First-principles data

According to optB88-vdW+SOC, monoclinic Co$_3$PdNi$_2$ (P2/m) has a computed band gap E$_g$ of 0.00 eV.

At the DFT (PBEsol) level, rhombohedral La$_2$FeCdO$_6$ (R$\bar{3}$) shows a computed band gap E$_g$ of 0.00 eV.

At the TPSS level, hexagonal Mg$_4$Pd$_2$GaAl (P$\bar{6}$m2) shows a computed band gap E$_g$ of 0.00 eV.

At the HISS level, Pd2BiTe (P-6m2) (-2.4% uniaxial strain along [1-100]) shows a computed band gap E$_g$ of 0.00 eV.

At the vdW-DF-cx level, LaCrO4 (I41/a) (spins ferromagnetic) shows a computed band gap E$_g$ of 0.00 eV.

According to SCAN, hexagonal ScCo$_2$C (P6$_2$22) (at 10 GPa) has a computed band gap E$_g$ of 0.00 eV.

According to HSE03, orthorhombic Ni$_4$In (Imma) has a computed band gap E$_g$ of 0.00 eV.

Experiment gives unstrained RuO2 (P42/mnm) a band gap of 0 eV (a metal, no gap). At the r2SCAN meta-GGA level, rutile ruthenium dioxide (+1% biaxial strain in the (110) plane, other dimensions held) shows a computed band gap E$_g$ of 0.00 eV.

According to LDA (VWN), tetragonal USbBi (P4/nmm) (+3.6% biaxial strain in the (001) plane) has a computed band gap E$_g$ of 0.00 eV.

According to PBE0-1/3, trigonal Cs$_2$LiCrF$_6$ (P$\bar{3}$m1) has a computed band gap E$_g$ of 8.27 eV.

According to v2-sregTM, trigonal Zr$_2$CuAsP (P3m1) (at 10 GPa) has a computed band gap E$_g$ of 0.00 eV.

According to HSE03, TaNi2B4 (Immm) (at 4.5 GPa) has a computed band gap E$_g$ of 0.00 eV.